Calculated properties

* Li2HOI (space group Pnma), (001) surface, 9.7 Å film: PBEsol valence band maximum below the vacuum level 5.79 eV
* B20 RuGe (space group P213), (001) surface, 4.9 Å film: LDA (remark: doubtful: it includes the strain energy of another functional's geometry) E_surf 1.70 J m-2
* aluminum arsenide (AlAs), (110)-oriented film, ≈14-Å-thick layer: PBE calculated band-gap energy 0.81 eV
* α-GeSe (space group Pnma), sheet, 2 layers: PBEsol CBM depth below vacuum 3.62 eV [measured: GeSe (Pnma): electron affinity 4.27 eV (ionisation energy less the band gap)]
* rock-salt ZnO (space group Fm-3m), (001) surface, 10.8 Å film: PBE E_surf 0.60 J m-2
* hafnium titanate (HfTiO₄), (100)-oriented film, thickness ~8 Å, S replacing the outermost O atoms: r2SCAN valence band maximum below the vacuum level 7.65 eV
* Rh₃Si₂ (space group P3̄m1), (0001)-oriented surface, slab thickness = 10.1 Å: optB88-vdW (remark: doubtful: it includes the strain energy of another functional's geometry) E_surf 1.89 J m-2
* Pb₂SSe (space group P4/mmm), (110)-oriented surface, slab thickness = 9.0 Å: MS2 calculated minimum direct energy gap 0.861 eV [measured: bulk PbS0.5Se0.5 (alloy, Fm-3m): band gap 0.33 eV (300 K)]
* MoSSe (space group P6̄m2), As substituting for Se, 1/8 substitution: r2SCAN+rVV10 ΔE_sub 1.68 eV
* boron arsenide (BAs) (space group P6₃/mmc), nanosheet, number of layers: 2: rev-vdW-DF2 CBM depth below vacuum 4.82 eV
* Bi₂Sb₂S₃Te₃ (space group Cm), nanosheet, thickness 1 layer: LDA CBM depth below vacuum 4.78 eV
* TiVSi4 (space group P2/c), neutral Si vacancy (next to 5 Si, 2 Ti and 3 V), 24-atom cell: WC density of electronic states g(E) within roughly 0.4 eV on either side of the Fermi level 0.431 states/eV per atom
* silicon nitride (Si₃N₄), (0001)-oriented film, thickness ~7 Å, As replacing the outermost N atoms: PBE CBM depth below vacuum 4.17 eV
* cubic scandium fluoride, neutral F vacancy, 32-atom supercell, Sc-rich conditions: PBEsol formation energy E_f 1.26 eV
* Mg2CdZnO4 (space group P4mm), Cu substituting for Zn, 1 in 4: PBE total spin magnetic moment of the cell 1 μB, largest single-site spin moment (m_max) 0.530 μB
* rock-salt magnesium sulfide, (110)-oriented surface, slab thickness = 9.2 Å: PBE+D3(BJ) CBM depth below vacuum 3.85 eV
* LiF, (001) film, about 10 Å thick, with Na for the outermost Li: LDA valence band maximum below the vacuum level 6.44 eV
* GaAlN₂ (space group Cm), neutral interstitial Ga, simulation box of 48 atoms: HSE06 calculated widest DOS gap near the Fermi level E_F 1.475 eV, calculated energy gap between occupied and unoccupied states 1.102 eV, total spin magnetic moment of the cell 1 μB, largest single-site spin moment (m_max) 0.070 μB
* Sc2InGaO6 (space group R3), Cd substituting for Ga, 1 in 4: PBE (remark: doubtful: a missing or small moment may come from starting with too little spin, or none) calculated widest DOS gap near the Fermi level E_F 3.045 eV
* NbMoAl10 (space group R-3): PBE unit-cell parameter a 5.001 Å, unit-cell edge length c 26.47 Å
* LaScBiAlO₆ (space group R3): SevenNet-0 (machine-learned potential) ΔH_f -2.70 eV/atom
* 2H-tin disulfide (space group P3̄m1), nanosheet, number of layers: 2: r2SCAN+D3(BJ) valence band maximum below the vacuum level 7.04 eV [measured: SnS2 (P-3m1): ionisation energy 6.44 eV (single crystal, 300 K, slight surface contamination, possible band bending, XPS)]
* InSbSe₃, nanosheet: LDA density of electronic states g(E) within roughly 0.4 eV on either side of the Fermi level 0.201 states/eV per atom
* Bi2SeS2 (space group Pnma): PBEsol cell volume per atom 25.3 Å³ per atom